* Zn2HfMg in R-3m: r²SCAN (remark: the magnetic order is undecided) largest local moment 0.65 μ_B, J_s 0.00 T, modulus of the electron spin polarization P(E_F) 0.00 %, energy by which FM order is favored over the best competing order -1 meV per magnetic atom
* α-V2Cu2O7: r2SCAN+U largest local moment 0.71 μ_B, J_s 0.00 T, energy by which FM order is favored over the best competing order -3 meV per magnetic atom [observed: ordered moment 0.84 μB (for Cu, 5 K, neutron powder diffraction)]
* Cu2SnO5 in P1: r2SCAN+rVV10 largest local moment 0.58 μ_B, J_s 0.09 T, modulus of the electron spin polarization P(E_F) 32 %
* CoF2 in P-31m: r2SCAN+U+rVV10 largest local moment 2.65 μ_B, J_s 0.34 T, energy by which FM order is favored over the best competing order -18.2 meV per magnetic atom [observed: CoF2 (P42/mnm): ordered moment 2.57 μB (for Co, at a low temperature)]
* WMo3O8 in C2/m: r2SCAN+U largest local moment 1.57 μ_B, J_s 0.66 T, modulus of the electron spin polarization P(E_F) 100 %, energy by which FM order is favored over the best competing order 5.6 meV per magnetic atom
* IrN2O7 in P1: r2SCAN+rVV10 largest local moment 0.57 μ_B, J_s 0.00 T, modulus of the electron spin polarization P(E_F) 0.00 %, energy by which FM order is favored over the best competing order -10 meV per magnetic atom
* Co2O5As in C2/c: r2SCAN+U largest local moment 2.93 μ_B, J_s 0.00 T, energy by which FM order is favored over the best competing order -104 meV per magnetic atom
* Mn3Ir4Ge in P-6m2: r²SCAN largest local moment 3.62 μ_B, J_s 0.00 T, modulus of the electron spin polarization P(E_F) 0.00 %, energy by which FM order is favored over the best competing order -272 meV per magnetic atom
* FeTlTe2 in Fdd2: r2SCAN+rVV10 largest local moment 3.33 μ_B, J_s 0.00 T, energy by which FM order is favored over the best competing order -342 meV per magnetic atom
* ZrRuF8 in C2/m: r2SCAN+rVV10 largest local moment 1.06 μ_B, J_s 0.00 T, energy by which FM order is favored over the best competing order -1 meV per magnetic atom
* GaFeTi2 in Fm-3m: r²SCAN largest local moment 2.29 μ_B, J_s 0.16 T, modulus of the electron spin polarization P(E_F) 9 %, energy by which FM order is favored over the best competing order 58 meV per magnetic atom
* Sn4Mn3Li8O15 in C2/m: r2SCAN+U largest local moment 4.23 μ_B, energy by which FM order is favored over the best competing order -63 meV per magnetic atom